Computed values

| crystal | space group | system | method | remark | result | experiment |
|---|---|---|---|---|---|---|
| Au₃In₃Sn₂ | - | (110) slab, ~10 Å slab cut parallel to {110} of the tetragonal parent structure, with Ag occupying the outermost In sites | OFR2 | - | theoretical electronic band gap 0.0 eV | - |
| CdZn₄S₃Te₂ | Imm2 | - | DFT-LDA | - | theoretical smallest direct gap 0.745 eV | - |
| ScNi₂Al₃ | P6₃/mmc | Au substituting for Ni, site fraction 1/16 | HSE06 hybrid DFT | doubtful: it includes the strain energy of another functional's geometry | ΔE_sub 0.6 eV | - |
| Zn3CdHgSeTe4 | Pm | - | PET-OMat-S (machine-learned potential) | - | mean atomic volume 31 Å^3/atom | - |
| infinite-layer SrCuO₂ | P4/mmm | Ge substituting for Cu, site fraction 1/8 | r2SCAN meta-GGA | - | density of states N(E) averaged over approximately EF ± 0.4 eV 0.138 states/eV per atom | - |
| Sn₆GeSi₉ | Cm | - | r2SCAN meta-GGA | - | theoretical highest occupied to lowest unoccupied eigenvalue gap 0.000 eV | - |
| Nb₂Fe₃Co | R3̄m | - | OFR2 | - | density of states N(E) averaged over approximately EF ± 0.4 eV 1.345 states/eV per atom; near-EF spin polarization -4.26 %; maximum atom-resolved spin moment 1.753 Bohr magnetons | - |
| Y₅PtZn₄ (110) surface | P4/mmm | 10.0 Å thick | PET-OMat-S (machine-learned potential) | - | surface energy per unit area 0.9 J/m2 | - |
| W5AlN6 | P3m1 | neutral Al vacancy, 48-atom cell | HSE06 hybrid DFT | - | density of states N(E) averaged over approximately EF ± 0.4 eV 0.424 states/eV per atom | - |
| Ge6C | R3m | - | HSE06 hybrid DFT | - | density of states N(E) averaged over approximately EF ± 0.4 eV 0.056 states/eV per atom | - |
| Co2Ag2Cu3 | C2/m | - | r2SCAN-L | doubtful: it includes the strain energy of another functional's geometry | ΔEf 0.2 eV atom⁻¹ | - |
| TiPd₂Zn₃ (110) surface | P4mm | 9.0 Å thick | r2SCAN meta-GGA | - | ⟨dNN⟩ 2.601 Å; distance between the top and bottom atomic planes of the slab 7.094 Å; shortest interatomic distance 2.547 Å | - |
| KTaO₃ (potassium tantalate) | Pm3̄m | Ga substituting for Ta, site fraction 1/8 | GAM | - | ΔE_sub 6.7 eV | - |
| LaIrAl3 | I4mm | Gd substituting for La, 1 in 5 | HSE06 hybrid DFT | doubtful: it includes the strain energy of another functional's geometry | ΔE_sub 0.2 eV | - |
| BaRh6Ge4 | P-6m2 | neutral Rh vacancy (5-fold site), 33-atom cell, from the pure elements | MACE-MPA-0 (machine-learned potential) | - | formation energy E_f 1.7 eV | - |
| CaZrGeO5 | P-1 | - | MS0 | - | theoretical widest band gap in the vicinity of the Fermi level 4.406 eV; theoretical highest occupied to lowest unoccupied eigenvalue gap 4.406 eV | - |
| rock-salt KBr | Fm-3m | - | evGW0@PBEsol | - | theoretical electronic band gap 7.0 eV | band gap = 7.4 eV |
| TaPd₅Al₄ (110) surface | P4/mmm | 4.2 Å thick | r2SCAN meta-GGA | - | theoretical electronic band gap 0.0 eV | - |
| Hf₃ZrN₂ | C2/m | O substituting for N (next to 4 Hf and 2 Zr), site fraction 1/12 | SOGGA | - | density of states N(E) averaged over approximately EF ± 0.4 eV 0.679 states/eV per atom | - |
| Ca₂RhAl₃ | R3̄m | neutral antisite Rh on the Al sublattice, 24-atom supercell, elemental reference states | r2SCAN meta-GGA | - | formation energy E_f -0.6 eV | - |
| W2AlGaSe8 | Cm | - | PET-OMat-S+D3(BJ) (machine-learned potential) | - | ΔEf -0.4 eV atom⁻¹ | - |
| scheelite-type strontium molybdate | - | In substituting for Sr, site fraction 1/4 | DD-r2SCANH | - | theoretical widest band gap in the vicinity of the Fermi level 3.231 eV; theoretical highest occupied to lowest unoccupied eigenvalue gap 1.737 eV; total magnetic moment per cell 1 Bohr magnetons; maximum atom-resolved spin moment 0.502 Bohr magnetons | - |
| MgAg₃ZnGa | P2₁/m | - | r2SCAN+SOC | - | ΔEf -0.1 eV atom⁻¹ | - |
| Sr₂NiZn₃Ga₄ | C222 | Hg substituting for Ga (site 1 of 3), site fraction 1/12 | r2SCAN+SOC | doubtful: it includes the strain energy of another functional's geometry | ΔE_sub 0.2 eV | - |
| K₂Mg₃SiP₄ | C2 | Cu substituting for Mg (site 1 of 3), site fraction 1/9 | PET-MAD-S 1.6+D3(BJ) (machine-learned potential) | - | ΔE_sub 1.6 eV | - |
| SnB₂TiO₆ | R3̄ | - | HSE06 hybrid DFT | - | cell length a 4.883 Å; lattice parameter c 16.24 Å | - |
| TiAu2Cu | P4/mmm | - | PBEsol+DMFT | - | highest long-lived on-site d-electron moment in the paramagnetic (PM) phase 0.466 Bohr magnetons; largest instantaneous d-electron local moment 1.680 Bohr magnetons; quasiparticle mass enhancement 1.401 | - |
| V₃Cu₂ | Fmmm | - | vdW-DF-cx | - | density of states N(E) averaged over approximately EF ± 0.4 eV 0.772 states/eV per atom | - |
| Yb₈AlPt₇Bi₈ | P4̄m2 | well-separated dopants | BEEF-vdW | doubtful | density of states N(E) averaged over approximately EF ± 0.4 eV 0.486 states/eV per atom | - |
| Mg₂MoWN₄ | C2/m | - | r2SCAN meta-GGA | - | orientationally averaged effective hole mass (harmonic average) 0.402 m0; mixing energy relative to MgMoN₂ and MgWN₂ in the P63/mmc structure -3.562 meV atom⁻¹ | - |
| LaIr₄Zn₈ | C2/m | Hg substituting for Zn (next to 4 Ir and 6 Zn), site fraction 1/16 | r2SCAN meta-GGA | - | density of states N(E) averaged over approximately EF ± 0.4 eV 0.397 states/eV per atom | - |
| KLiS (100) surface | P4/nmm | 8.5 Å thick | GGA-PBEsol | - | IP 4.0 eV | - |